DFT results

PtCuAsS2 (Cmc21) (-1.2% uniaxial strain along [010]) was studied in GGA-PBEsol, where its strain energy equals 0.857 meV atom⁻¹ and its applied uniaxial stress (σ > 0 for tension) equals -1.386 GPa.

ScPb2BiO6 (Fm-3m) was studied in GGA-PBE, where its electron effective mass equals 0.44 m₀.

Within LDA, ordered Sn₀.₅Si₀.₅C (P6̄m2, hexagonal) is found to have a G_VRH of 38.22 GPa, a Young's modulus E in the Hill approximation of 99.78 GPa, a C11 of 384.5 GPa, a C12 of 188.6 GPa and a C13 of 12.15 GPa.

A two-dimensional structure of ordered TiSe₀.₂₅S₁.₇₅ (+0.75% uniaxial strain along the shortest lattice vector) was studied in GGA-PBEsol, where its work function φ equals 5.67 eV.

ordered WS₁.₅Se₀.₅ (P3m1, trigonal) was studied in GW (G₀W₀@PBE), where its theoretical E_gap equals 1.30 eV.

AgCu₂Pt (P4/mmm, tetragonal) was studied in GGA-PBE, where its DOS near EF (about ±0.2 eV) equals 0.290 states/eV per atom.

Within PET-OMAD-S (machine-learned potential), Li2TaVS6 (R3) is found to have a lowest Γ-point phonon frequency excluding acoustic modes (imaginary reported as negative) of -52.08 cm-1.

Experiment gives unstrained Ni3Fe (Pm-3m) a volume of 11.14 Å³/atom (diffraction). Within MACE-MPA-0 (machine-learned potential), L12 Ni3Fe (Pm-3m) (-1% biaxial strain in the (001) plane) is found to have an average volume per atom of 11.1 Å^3/atom.

In experiments on unstrained ZnTe (F-43m), the volume is 28.08 Å³/atom (diffraction). ZnTe (F-43m) (+1% biaxial strain in the (001) plane) was studied in bond-order (force field), where its average volume per atom equals 27.6 Å^3/atom.

ordered Mg₀.₄Cd₀.₂Zn₀.₄O (R3m, rhombohedral) ([0001] axis strained uniaxially by -3%) was studied in mBJ, where its electron effective mass equals 0.49 m₀.

Within MACE-MPA-0 (machine-learned potential), ScPb2NbO6 (Amm2) (remark: without LO-TO splitting) is found to have a highest-frequency Γ mode without LO–TO splitting of 696 cm-1.

I₄SSb₄Se₃ (Pm, monoclinic) (uniaxial ε_[100] = +2%, ε⊥ = 0) was studied in LDA (remark: doubtful: it includes the strain energy of another functional's geometry), where its strain energy equals 3.426 meV atom⁻¹.

ordered Mg₀.₂₅Cd₀.₅Hg₀.₂₅Se (Pmm2, orthorhombic) ([010] axis strained uniaxially by +3%) was studied in MACE-MPA-0 (machine-learned potential), where its strain energy equals 3.145 meV atom⁻¹ and its applied uniaxial stress (σ > 0 for tension) equals 1.129 GPa.

Within r²SCAN, half-Heusler BiLuPt is found to have an average volume per atom of 24.1 Å^3/atom.

CaCdO₄Sn₂ (Pm, monoclinic) (at p = 3 GPa) was studied in MACE-MPA-0 (machine-learned potential), where its average volume per atom equals 17.7 Å^3/atom.

NiSi (P213) (on the lattice of IrSi) was studied in vdW-DF-C09, where its DOS near EF (about ±0.2 eV) equals 0.421 states/eV per atom.

ordered Zr₀.₅Ti₀.₅O₂ (Pmn2₁, orthorhombic) ((010) biaxial strain, ε∥ = +1.6%, ε⊥ = 0) was studied in GGA-PBEsol, where its average in-plane stress (σxx + σyy)/2 (tensile > 0) equals 4.215 GPa.

PbZn (R3̄m, rhombohedral) was studied in PET-OMAD-S (machine-learned potential) (remark: doubtful: it relaxed to a cell whose proportions differ from the given one's by over 8%), where its formation energy from the elements equals 0.20 eV/atom.

ordered ScTeCl₀.₅I₀.₅ (P3m1, trigonal) was studied in optB88-vdW, where its average volume per atom equals 31.0 Å^3/atom.

BiBrZn₂ (P3m1, trigonal) was studied in LDA, where its lowest Γ-point phonon frequency excluding acoustic modes (imaginary reported as negative) equals 22.04 cm-1.

HfN₃NbZr (P3m1, trigonal) ((101̄0)-plane biaxial strain: +2.4%) was studied in PET-MAD-S 1.6 (machine-learned potential), where its average volume per atom equals 11.9 Å^3/atom.

Within LDA, Ge₂NbSi₂Ti₃ (Pmmm, orthorhombic) ([001] axis strained uniaxially by +2%) is found to have an average volume per atom of 15.0 Å^3/atom.

When Ni (Fm-3m) is measured, the volume is 10.94 Å³/atom (diffraction). Within LDA, bcc Ni is found to have an average volume per atom of 10.2 Å^3/atom.

CoPb₄Y₂Zn₄ (Pmm2, orthorhombic) was studied in PET-OMat-S (machine-learned potential), where its K0 equals 58 GPa.

Within GGA-PBE, GaO₃Sc (Pm3̄m, cubic) is found to have an average volume per atom of 13.5 Å^3/atom.

CdMgSe₆Zn₄ (C2, monoclinic) was studied in GGA-PBEsol, where its electron effective mass equals 0.10 m₀.

Measurements on CrHO2 (phase not stated) find an optical gap of 3.0 eV (n-type inner layer of passive film on Cr, pH 8.5 buffer, photocurrent spectroscopy). CrHO₂ (I4/m, tetragonal) was studied in LDA, where its theoretical E_gap equals 0.00 eV.

Within LDA, Mg₃S₂Se (P3̄m1, trigonal) ((112̄0)-plane biaxial strain: -2%) (remark: without LO-TO splitting) is found to have a highest-frequency Γ mode without LO–TO splitting of 383 cm-1.

ordered SrHf₀.₅Ti₀.₅O₃ (I4/m, tetragonal) was studied in SevenNet-0 (machine-learned potential) (remark: without LO-TO splitting), where its highest-frequency Γ mode without LO–TO splitting equals 793 cm-1.

ordered Hg₀.₅Zn₀.₅S (P3m1, trigonal) ([0001] axis strained uniaxially by +1.6%) was studied in GW (G₀W₀@PBE), where its theoretical E_gap equals 0.82 eV.

In the lab, CSi (3C (zinc blende), F-43m) at ambient pressure shows a highest zone-centre phonon of 797.5 cm⁻¹ (292 K, FTIR reflectance). Within GGA-PBEsol, 4H-CSi (at 12 GPa, starting from the P63mc structure (form 1)) (remark: without LO-TO splitting) is found to have a highest-frequency Γ mode without LO–TO splitting of 959 cm-1.

Measurements on BiFeO3 (R3c) find an ordered moment of 3.9 μB (for Fe, give or take 0.2, including the spin that spreads onto neighbouring oxygen, at 5 K, by inelastic neutron scattering, on a single crystal). Within PW91, tetragonal BiFeO₃ (remark: not the ground state) is found to have a DOS near EF (about ±0.2 eV) of 0.170 states/eV per atom, a DOS spin polarization near EF of -15.58 % and a maximum local spin moment of 3.890 Bohr magnetons.